DFT results

Task: estimate the DFT (PBEsol) result for Sr₂AlAsO₆ [Fm3̄m, cubic] (remark: doubtful: two programs disagree under PBEsol).
Answer: computed smallest direct gap 1.477 eV

Q: What does HSE06 hybrid DFT give for beta-Al₂TiO₅ [Cmcm, orthorhombic] (+1.5% (100) biaxial strain, out-of-plane dimension fixed)?
A: The computed smallest direct gap is 4.985 eV.

Task: estimate the HSE06+D3(BJ) result for Te₄As₃PI₄ [P3m1, trigonal] (+2.4% [11̄00] uniaxial strain).
Answer: computed smallest direct gap 1.406 eV

Q: What does HSE06 hybrid DFT give for InGaAl₂P₄ [Cm, monoclinic] ((001)-plane biaxial strain: -1.5%)?
A: The computed smallest direct gap is 2.494 eV.

Q: What does r2SCAN meta-GGA give for MgTiN₂ [I4₁/amd, tetragonal] (in the MgTaN₂ lattice)?
A: The computed smallest direct gap is 0.204 eV.

Experiment gives unstrained SiO2 (P42/mnm) an optical gap of 8.75 eV (single crystal, 290 K, optical absorption threshold).
Q: What does DFT-LDA give for SiO₂ [Cc, monoclinic] ((010)-plane biaxial strain: -0.8%)?
A: The computed smallest direct gap is 6.355 eV.

Task: estimate the HSEsol result for ordered Cs₀.₅Rb₀.₅S [Imm2, orthorhombic].
Answer: computed smallest direct gap 2.935 eV

Task: estimate the DFT (PBEsol) result for Ga₃Al₄P₃As₄ [R3m, rhombohedral] (in the In₃Al₄P₃As₄ lattice).
Answer: computed smallest direct gap 0.626 eV

Task: estimate the DFT (PBEsol) result for BaPb₂F₆ [Immm, orthorhombic] (pressurized to 2.5 GPa).
Answer: computed smallest direct gap 4.811 eV

Task: estimate the HSE06 hybrid DFT result for MgCu₂SiTe₃Se [Cm, monoclinic].
Answer: computed smallest direct gap 1.654 eV

Task: estimate the r2SCANh result for Cs₂Na₂TiTe₄ [C222, orthorhombic].
Answer: computed smallest direct gap 2.290 eV

Experiment gives BaS3 (P-421m) an optical gap of 2.6 eV (give or take 0.1, at room temperature, from a Tauc plot of transmittance, on a polycrystalline film).
Q: What does HSE06 hybrid DFT give for BaS₃ [Aea2, orthorhombic]?
A: The computed smallest direct gap is 2.244 eV.

Task: estimate the r2SCAN+rVV10 result for Rb₂PbCd₂Se₄ [C2/m, monoclinic].
Answer: computed smallest direct gap 2.154 eV

Task: estimate the SCAN0 result for Li₄SrAs₂ [R3̄m, rhombohedral] (in the Li₄SrP₂ lattice).
Answer: computed smallest direct gap 3.155 eV

Task: estimate the rVV10 result for Sn₂Pb₂S₂TeSe [Pm, monoclinic].
Answer: computed smallest direct gap 0.706 eV

Task: estimate the DD-r2SCANH result for Au3VSSe3 [R3m].
Answer: computed smallest direct gap 1.612 eV

Q: What does r2SCAN meta-GGA give for Ba2ZrTiN4 [P4mm]?
A: The computed smallest direct gap is 1.193 eV.

In experiments on RbBe2BO3F2 (R32), the optical gap is 7.75 eV (UV absorption edge).
Task: estimate the M06-SX result for RbBe₂BO₃F₂ [R32, rhombohedral].
Answer: computed smallest direct gap 8.377 eV

Task: estimate the DSH+SOC result for NaSrIrH₆ [P3m1, trigonal].
Answer: computed smallest direct gap 5.334 eV

Task: estimate the HSE06 hybrid DFT result for Na₂CaGeCl₆ [R3, rhombohedral] (-2.25% (0001) biaxial strain, out-of-plane dimension fixed).
Answer: computed smallest direct gap 5.130 eV

Task: estimate the r2SCAN meta-GGA result for InAl₂NP₂ [Imm2, orthorhombic] ((001)-plane biaxial strain: -1.5%).
Answer: computed smallest direct gap 1.322 eV

Q: What does HSE06 hybrid DFT give for Co4P4SeS3 [R3] (+1.2% biaxial strain in the (10-10) plane)?
A: The computed smallest direct gap is 2.245 eV.

Task: estimate the HSE06 hybrid DFT result for In₅Al₂P₄As₃ [R3m, rhombohedral].
Answer: computed smallest direct gap 1.291 eV

Q: What does HSE06 hybrid DFT give for Cs2LaBiS4 [P2/m]?
A: The computed smallest direct gap is 2.920 eV and the hole mass (harmonic mean over directions) is 0.579 m_e.